Simulation summary

HSE predicts that LiAlI4 [I-4] (-1.5% (100) biaxial strain, out-of-plane dimension fixed) (remark: without LO-TO splitting) has a maximum zone-center phonon frequency (no LO-TO splitting) of 342 1/cm.
rVV10 predicts that orthorhombic Sb2Se3 [Pnma] (-1% biaxial strain parallel to (010)) (remark: without LO-TO splitting) has a maximum zone-center phonon frequency (no LO-TO splitting) of 204 1/cm. Measurements on unstrained Sb2Se3 (orthorhombic Pbnm, Pnma) find a highest zone-centre phonon of 213.3 cm⁻¹ (single crystal, Raman spectroscopy).